First-principles data

compound; space group; system; method; remark; result; experimental value
monoclinic Th2P2SeS; P21/m; 2/2 superlattice; r2SCAN meta-GGA; -; atomic volume 23 Å^3/atom; -
rhombohedral MoTeSe; R3m; -; optB88-vdW; -; atomic volume 24 Å^3/atom; -
trigonal MoWSeSTe2; P3m1; 1/1 superlattice; PBE+rVV10L; doubtful; electron effective mass 0.56 m0; -
orthorhombic MnFeB2; Pmn21; -; DFT (PBE); -; atomic volume 8 Å^3/atom; -
orthorhombic TiZrBa2O6; Pmm2; -; r2SCAN meta-GGA; -; computed band gap 2.8 eV; TiZrBa2O6 (alloy, Pm-3m): band gap 3.3 eV (diffuse reflectance)
hexagonal SbNbC2; P63mc; -; PBE+D3(BJ); -; heat of formation 0.7 eV/atom; -
rhombohedral Ni2Pd2Co; R3m; -; PET-OMat-S (machine-learned potential); -; atomic volume 13 Å^3/atom; -
Bi2MnTe4; -; atomically thin sheet; PBE+rVV10L+U; -; magnetization M 0.7 Bohr magnetons per atom; -
cubic aluminium arsenide; -; -; DFT (PBEsol); -; "Hill-averaged shear modulus GH 39.38 GPa; Hill-averaged Young's modulus 100.0 GPa; second-order elastic constant C11 107.8 GPa; second-order elastic constant C12 54.57 GPa; second-order elastic constant C44 51.23 GPa"; shear modulus 42.4 GPa, Young's modulus 116 GPa, C11 120.5 GPa (cubic, 298 K), C12 57.5 GPa (zincblende), C44 57.2 GPa (zinc blende, 300 K)
platinum disulphide; -; atomically thin sheet, bilayer, 180° twist, S above subsurface S; DFT-LDA; -; computed direct gap Eg,dir 1.315 eV; -
orthorhombic WMoZr2Ge4Si4; Pmm2; 1/1 superlattice; DFT (PBE); -; electronic density of states near the Fermi level (within about 0.4 eV) 0.394 states/eV per atom; -
cristobalite-like germanium(IV) selenide; I-42d; -; DFT (PBEsol); -; "a-axis lattice constant 5.788 Å; c 9.610 Å; calculated density 4.757 g/cm³; mean nearest-neighbour (NN) spacing 2.377 Å; mean interatomic distance between germanium and its 4 nearest neighbouring atoms 2.377 Å"; "a = 5.731, c = 9.691 Å (powder X-ray diffraction); GeSe2 (orthorhombic): density 4.345 g/cm³"
BiSbSe3; -; atomically thin sheet; r²SCAN+D3(BJ); doubtful; electron affinity 4.9 eV; -
rhombohedral Zr3Hf3C2N2; R32; 1/1 superlattice; DFT-LDA; doubtful: it includes the strain energy of another functional's geometry; heat of formation -1.2 eV/atom; -
orthorhombic ordered GaP0.75As0.25; Amm2; -; PET-OMat-S (machine-learned potential); -; heat of formation -0.4 eV/atom; -
orthorhombic VTiGe2Si2; F222; 1/1 superlattice; r2SCAN meta-GGA; -; atomic volume 14 Å^3/atom; -
trigonal Nb2TiTaC2; P3m1; 2/2 superlattice; DFT (PBE); -; heat of formation -0.6 eV/atom; -
WSSe; -; atomically thin sheet, bilayer, parallel stacking, Se above a hollow site; LDA (VWN); -; computed band gap 1.0 eV; -
tetragonal tantalum diarsenide; I4/mmm; -; WC; doubtful: it includes the strain energy of another functional's geometry; heat of formation -0.3 eV/atom; -
3R-MoSSe; R3m; -; LAK; -; electron effective mass 0.60 m0; -
hexagonal lanthanum sesquioxide; P-3m1; -; MACE-MPA-0 (machine-learned potential); -; atomic volume 17 Å^3/atom; La2O3 (Ia-3): volume 18.62 Å³/atom (diffraction)
BiSbSTe2; -; atomically thin sheet, bilayer, parallel stacking, Te over Sb; PBE+D3(BJ); doubtful; ionization energy 5.9 eV; -
ThCr2Si2-type Ni2BaAs2; -; -; WC; doubtful: it includes the strain energy of another functional's geometry; heat of formation -0.7 eV/atom; -
SnS2; -; sheet, two layers, turned 180°, S over Sn; DFT-LDA; -; electron affinity 5.6 eV; -
monoclinic PtSnSe2S2; Cm; 1/1 superlattice; r2SCAN meta-GGA; doubtful: it includes the strain energy of another functional's geometry; heat of formation -0.5 eV/atom; -
trigonal ordered Cd0.5Hg0.5O; P3m1; -; PBE+D3; -; atomic volume 18 Å^3/atom; Cd0.5Hg0.5O (C2/m): volume 15.04 Å³/atom (diffraction)
orthorhombic Mo2VTaTi2; Imm2; 1/1 superlattice; DFT (PBE); -; atomic volume 17 Å^3/atom; -
monoclinic CdPb3Se4; C2/m; -; r2SCAN meta-GGA; -; atomic volume 28 Å^3/atom; -
trigonal ordered Mg0.5Zn0.5O; P3m1; 3/3 superlattice; rigid-ion Morse (force field); -; atomic volume 12 Å^3/atom; -
Pb4C2SiGe; Pm; 1 + 1 superlattice; DFT (PBEsol); -; atomic volume 24 Å^3/atom; -
cubic IrMo3; Pm-3n; -; DFT (PBE); -; electronic density of states near the Fermi level (within about 0.4 eV) 1.082 states/eV per atom; -
tetragonal InAlB4P4As2; P-4m2; 2/2 superlattice; DFT (PBEsol); -; heat of formation -0.1 eV/atom; -